Computed values

compound, space group, system, method, result, observed
LaMgNi3Cu, R3m, -, DFT-r2SCAN, mean atomic volume 15.1 Å3/atom, -
tellurium dioxide, P2_12_12_1, -, r2SCAN+D4, "min. optical phonon freq. (Γ point) 55 cm⁻¹; highest optical phonon frequency for q → 0 including the nonanalytic term 820 cm⁻¹; minimum principal static dielectric constant εs,min 11.59", -
Rb2TeBr2Cl4, I4/m, -, r2SCAN+rVV10, mean atomic volume 30.9 Å3/atom, -
AgI, Fm-3m, -, DFT-HSE06, calculated band gap 1.74 eV, "AgI (wurtzite, P63mc): band gap 2.8 eV (300 K)"
LiCo2P2, I4/mmm, -, DFT-r2SCAN, frequency of the highest optical mode at q = 0 neglecting LO–TO splitting 501 cm⁻¹; minimum optical vibrational frequency 214 cm⁻¹; RMS phonon frequency 302 cm⁻¹, -
InSn2Cl5, I4/mcm, -, "r2SCAN+rVV10 with independent particles and HSE06's gap, at long wavelengths", long-wavelength birefringence in the independent-particle approximation 0.065; static refractive index in the independent-particle approximation 2.24, -
ordered AgGaSe1.5S0.5, C2, -, "a calculation of effective masses (r2SCAN on HSE06's structure, without spin-orbit coupling)", average effective mass of holes 0.66 m_e; conduction-band density of states effective mass 0.12 m_e; lightest principal electron mass 0.12 m_e; electron effective mass in the heaviest direction 0.14 m_e; splitting between the lowest and next conduction bands at the conduction band minimum 1.91 eV; hole DOS mass 0.82 m_e, -
CaCu3Zn2, P6/mmm, "wavelength: 800, thickness: 10", DFT-PBEsol, smallest eigenvalue of the plasma frequency tensor 5.92 eV; median-to-maximum ratio of the plasma frequencies along the three principal axes 0.69; power reflection coefficient at 800 nm 85 %; LSPR quality factor −ε′/ε″ (λ = 800 nm) 2.43; CIE L* 87; red–green coordinate a* 4, -
Li9Cu4Cl7, Cmmm, -, optB86b-vdW, ΔHf -1.35 eV/atom, -
molybdenum diphosphide, Cmc2_1, -, r2SCAN+rVV10, ΔHf -0.58 eV/atom, -
Na2Ti2Sb2O, I4/mmm, -, r2SCAN+rVV10, max. atomic moment 0.56 μB; spontaneous magnetization 0.00 T; magnitude of the spin polarization at the Fermi level 0.0 %; energy change from FM to the most stable non-FM ordering -28.2 meV per magnetic atom, -
Ga2Se3, R-3m, -, r2SCAN+rVV10, magnetic moment 0.00 μ_B/atom, -
BaTaNbO6, Pmc2_1, -, DFT-r2SCAN, magnetic moment 0.00 μ_B/atom, -
Zr2BrCl, R3m, temperature: 300, a constant relaxation time in r2SCAN with spin-orbit coupling, undoped Seebeck coefficient at room temperature -37 μV K⁻¹, -
NbS2F2, P-1, -, DFT-r2SCAN, barrier height for layer gliding 0.91 meV/Å^2; barrier height for layer gliding (at the higher-barrier gap where there are two) 0.91 meV/Å^2, -
cubic YOF, F-43m, -, DFT-HSE06, ΔHf -4.00 eV/atom, "YOF (R-3m): formation enthalpy -1235 kJ/mol (powder, 298 K, oxide melt drop solution calorimetry)"